DFT results

When tetragonal rutile VO₂ is calculated with PBEsol (remark: doubtful), the cell length a is 4.586 Å, the c-axis length is 2.752 Å, the density ρ is 4.759 g/cm^3, the avg. NN distance r_NN is 1.903 Å and the separation of the closest pair of atoms is 1.903 Å. Experiment gives it a = 4.556, c = 2.86 Å (rutile, high-temperature form) and a density of 4.65 g/cm³ (tetragonal, theoretical density). We ran PBEsol on the (112̄0) surface plane of AuInTe₂ in P3m1 (4.5 Å slab) and found that its VBM depth below vacuum is 5.32 eV. When α-HgI₂ in P4₂/nmc is calculated with PET-OMat-S+D3(BJ) (machine-learned potential), the mean atomic volume is 40.1 Å³ per atom. In experiments on HgI2 (P42/nmc), the volume is 39.46 Å³/atom (diffraction). When Au₂S in Pn3̄m is calculated with PBEsol, the cell length a is 5.242 Å. As measured, it has a = 5.021 Å (diffraction). When the (0 0 1) surface plane of alpha-cristobalite SiO₂ (8.8 Å slab) is calculated with PBE0@PBE, the EA is 3.66 eV. When SiO2 (phase not stated) is measured, the electron affinity is 0.9 eV. We ran PBE on a neutral Te-on-Se antisite defect in a sheet of MoSeTe (36-atom host supercell, chemical potentials taken from the elemental phases) and found that its E_f is 0.56 eV. When VSnSe₄ in P2/m is calculated with LDA, the density of states within about 0.2 eV of the Fermi energy is 0.571 states/eV per atom, the near-E_F spin polarization is 31.29 % and the highest spin moment of any atom is 0.774 μ_B. When the (0 1 0) surface plane of YSc₂AlN₄ in Cm (6.3 Å slab) is calculated with HSE06, the computed band gap is 2.47 eV. When the (111) surface of L12 LaPd3 in Pm-3m (4.8 Å film) is calculated with r2SCAN, the density of states within about 0.2 eV of the Fermi energy is 0.305 states/eV per atom. When TaNb₂B₂ in P4/mbm is calculated with PET-OMat-S (machine-learned potential), the mean atomic volume is 12.8 Å³ per atom. When the (112̄0) surface plane of w-BN in P6₃mc (7.6 Å slab) is calculated with LDA, the EA is 3.07 eV. Experiment gives BN (cubic, F-43m) an electron affinity of -0.3 eV. When a neutral S-on-Mg antisite (site 7 of 8) in MgS in P3m1 (64-atom cell) is calculated with r2SCAN, the average outward breathing displacement of the defect's nearest neighbours is 0.096 Å and the largest displacement of a host atom is 0.124 Å. We ran PBE on CrVO4-type PVO₄ (remark: not the ground state) and found that its enthalpy of formation is -2.15 eV atom⁻¹. We ran PET-OMAD-S (machine-learned potential) on ZrTe₂ in P3̄m1 (remark: doubtful: it includes the strain energy of another functional's geometry) and found that its enthalpy of formation is -0.89 eV atom⁻¹. As measured, it has a formation enthalpy of -294.1 kJ/mol, or -1.016 eV/atom (powder, 298.15 K, fluorine combustion calorimetry). We ran optB88-vdW on Ru₄IrCu₃Al₆ in Amm2 and found that its density of states within about 0.4 eV of the Fermi energy is 0.470 states/eV per atom. When the (001) surface of rock-salt NbC in Fm-3m (11.1 Å film) is calculated with MEAM (force field), the surface formation energy is 2.47 J/m^2. When NbC (Fm-3m) is measured, the mean surface energy is 2.35 J/m².